zirconium nickel germanide ZrNiGe4 [P4/mmm], (001) biaxial strain, ε = +1%; DFT (PBEsol); average DOS within approximately ±0.2 eV of the Fermi level 0.449 states/eV per atom; strain energy 1.243 meV atom⁻¹; direction-averaged in-plane stress σ_ip (positive for tension) 1.341 GPa
Hf3Ga5 [Pmmm]; HSE06 hybrid DFT; computed energy gap 0.00 eV
Ti-Ni compound Ti2Ni3 [Cmcm]; r2SCAN meta-GGA; average DOS within approximately ±0.2 eV of the Fermi level 0.660 states/eV per atom
zinc oxide ZnO [P3m1], uniaxially strained by +1.2% along [11-20]; DD-RSH-CAM; computed E_g^dir 3.220 eV; median optical transition energy 11.31 eV; vs expt.: unstrained ZnO (P63mc): band gap = 3.2 eV (300 K)
TiMo3Se7Te [P3m1]; r2SCAN+D3(BJ); average DOS within approximately ±0.4 eV of the Fermi level 0.186 states/eV per atom
Gd-Co-Pb compound GdCoPb5 [P4/mmm], (001) biaxial strain, ε = +2%; PBEsol+DMFT; largest lasting magnetic moment of any d shell in the paramagnetic regime 0.466 Bohr magnetons; highest instantaneous on-site magnetic moment of the d electrons 1.490 Bohr magnetons; effective mass enhancement 1.452
C22H12N2O2S [P-1], external pressure of 2 GPa; PET-OMat-S+D3(BJ) (machine-learned potential) (remark: without LO-TO splitting); maximum zone-center phonon frequency (no LO-TO splitting) 3191 cm-1
Ag2HgSnSTe3 [Cc]; N12; ΔE_f -0.12 eV atom⁻¹
Ag-Cu-Al compound AgCu2Al4 [R-3m], external pressure of 2 GPa; DFT-LDA; average DOS within approximately ±0.2 eV of the Fermi level 0.281 states/eV per atom
akimotoite (MgSiO3); DFT (PBEsol); median optical transition energy 12.82 eV
copper gallium germanide Cu12Ga3Ge [Fmm2], (100) biaxial strain, ε = +1%; r2SCAN meta-GGA; average DOS within approximately ±0.4 eV of the Fermi level 0.291 states/eV per atom; strain energy 1.946 meV atom⁻¹; direction-averaged in-plane stress σ_ip (positive for tension) 2.592 GPa
cobalt telluride Co2Te [Cmcm]; DFT-LDA; net magnetization 0.71 μB per atom
C4H10N2O4 [P212121], -1.5% biaxial strain in the (001) plane, other dimensions held; r2SCAN+D3(BJ)-ATM; computed energy gap 5.28 eV; vs expt.: unstrained C4H10N2O4 (P212121): optical gap = 5.1 eV (single crystal, UV-vis absorbance and diffuse reflectance edge)
In2Ge3S3Te3 [R3m]; HSE06 hybrid DFT; computed energy gap 0.00 eV
anti-CdI2-type Ti2O; DFT (PBEsol); average DOS within approximately ±0.2 eV of the Fermi level 0.363 states/eV per atom; average v_F 3.696 10⁵ m/s
titanium vanadium oxide TiVO4 [I4_1md], uniaxially strained by +2% along [100]; r2SCAN meta-GGA; net magnetization 0.17 μB per atom